{"compound": "Sc3NiCu2", "space_group": "Cmmm", "system": "-3% biaxial strain in the (001) plane", "method": "PET-OMat-S (machine-learned potential)", "remark": "without LO-TO splitting", "highest optical phonon frequency at Γ [1/cm]": 243}
{"compound": "SbSeBr", "space_group": "P3m1", "method": "HSE06+D3", "unit-cell parameter a [Å]": 4.016, "unit cell dimension c [Å]": 6.500, "crystal density [g/cm3]": 5.133, "⟨dNN⟩ [Å]": 2.839, "Br–neighbour distance averaged over the 3 closest atoms [Å]": 2.988, "measured": "SbSeBr (Pnma): density 5.57 g/cm³ (298 K, X-ray)"}
{"compound": "MgCd3S2Te2", "space_group": "Fmm2", "method": "r²SCAN", "lowest optical-branch frequency at the BZ center (negative for an imaginary mode) [1/cm]": 47.09, "relative permittivity εr (electronic contribution, averaged over directions)": 5.955, "long-wavelength refractive index n∞ averaged over polarisation directions": 2.440}
{"compound": "ZnGePSb", "space_group": "Cc, monoclinic", "method": "HSE", "crystal density [g/cm3]": 5.031, "⟨dNN⟩ [Å]": 2.429, "unit-cell parameter a [Å]": 8.219, "unit-cell parameter b [Å]": 8.225, "unit cell dimension c [Å]": 6.948, "conventional unit cell angle β [°]": 125.2}
{"compound": "CdAgKS2", "space_group": "P2/c, monoclinic", "method": "DSH+SOC", "calculated lowest direct band-gap energy E_dir [eV]": 4.128, "measured": "CdAgKS2 (alloy, P-3m1): band gap 1.92 eV (diffuse reflectance)"}
{"compound": "PdZrSi", "space_group": "Pnma, orthorhombic", "method": "r²SCAN", "crystal density [g/cm3]": 7.606, "⟨dNN⟩ [Å]": 2.578, "unit-cell parameter a [Å]": 6.638, "unit-cell parameter b [Å]": 3.900, "unit cell dimension c [Å]": 7.615, "average Pd-site bond length (4 nearest neighbors) [Å]": 2.519, "measured": "a = 6.59, b = 3.89, c = 7.57 Å (quoted from experiment, on the paper's own axes)"}
{"compound": "Hg3Ni2Zr", "space_group": "P6/mmm, hexagonal", "method": "GGA-PBEsol", "remark": "without LO-TO splitting", "highest optical phonon frequency at Γ [1/cm]": 268}
{"compound": "TaVP2", "space_group": "P-3m1, trigonal", "method": "PET-OMat-S (machine-learned potential)", "bulk elastic modulus [GPa]": 164}
{"compound": "AlAg2Co3", "space_group": "C2/m, monoclinic", "method": "BEEF-vdW", "total magnetic moment per atom [Bohr magnetons per atom]": 0.81}
{"compound": "NbTi2Si2", "space_group": "P4/mbm, tetragonal", "system": "+3% [110] uniaxial strain", "method": "GGA-PBEsol", "remark": "without LO-TO splitting", "highest optical phonon frequency at Γ [1/cm]": 476}
{"compound": "Mo2V4N3", "space_group": "C2, monoclinic", "method": "HSE", "bulk elastic modulus [GPa]": 317}
{"compound": "MgPb4S5", "space_group": "R-3m, rhombohedral", "method": "HSE", "lowest optical-branch frequency at the BZ center (negative for an imaginary mode) [1/cm]": 31.80}
{"compound": "RhTi3Hf2", "space_group": "R-3m, rhombohedral", "method": "OFR2", "density of electronic states g(E) within roughly 0.2 eV on either side of the Fermi level [states/eV per atom]": 1.331}
{"compound": "CuSrSbF", "space_group": "P4/nmm, tetragonal", "method": "MS-PBEl", "density of electronic states g(E) within roughly 0.2 eV on either side of the Fermi level [states/eV per atom]": 0.220}
{"compound": "Li2KSbS4", "space_group": "I-42m, tetragonal", "method": "r2SCAN+D4", "electron effective mass m* [m0]": 0.71}
{"compound": "CsTlCu2Br3Cl", "space_group": "P1", "method": "HSE", "remark": "doubtful: it relaxed to a cell whose proportions differ from the given one's by over 8%", "highest Gamma-point phonon wavenumber of the calculated cell [1/cm]": 361.4, "energy relative to the composition-weighted average of CsTlCu2Cl4 and CsTlCu2Br4 in their I222 forms [meV/atom]": -0.994}
{"compound": "Rb2CsAt3", "space_group": "P-3m1, trigonal", "method": "rSCAN", "enthalpy of formation [eV atom⁻¹]": -1.73}
{"compound": "Ga2SiSe", "space_group": "I-42d, tetragonal", "system": "biaxial ε∥ = +0.5%, (100) plane", "method": "GGA-PBEsol", "elastic strain energy [meV/atom]": 0.325, "average in-plane stress (tensile positive) [GPa]": 0.450}
{"compound": "MgB2O4 (magnesium metaborate)", "space_group": "C2/c, monoclinic", "method": "r²SCAN", "remark": "doubtful", "hole eff. mass (directional harmonic avg.) [m0]": 3.546}
{"compound": "YHfNbO6", "space_group": "P-31c", "method": "HSE06+BSE", "exciton binding energy (lowest direct state) [eV]": 1.101, "E_opt (first bright exciton) [eV]": 4.266, "refractive index n at 589 nm with electron-hole interaction": 2.155}
{"compound": "zinc-blende magnesium telluride", "method": "r²SCAN", "cell volume per atom [Å³ per atom]": 33.8, "measured": "MgTe (P63mc): volume 33.00 Å³/atom (diffraction)"}
{"compound": "V3Mo5", "space_group": "P4/mmm", "system": "at 4 GPa", "method": "PET-OMat-S (machine-learned potential)", "lowest optical-branch frequency at the BZ center (negative for an imaginary mode) [1/cm]": 67.23}
{"compound": "Al2LuY", "space_group": "P4/mmm, tetragonal", "method": "r2SCAN-L", "density of electronic states g(E) within roughly 0.4 eV on either side of the Fermi level [states/eV per atom]": 0.422, "energy relative to the composition-weighted average of YAl and LuAl in their Pm-3m forms [meV/atom]": 6.002}
{"compound": "PdHfGe", "space_group": "Pnma, orthorhombic", "method": "GGA-PBEsol", "bulk elastic modulus [GPa]": 175}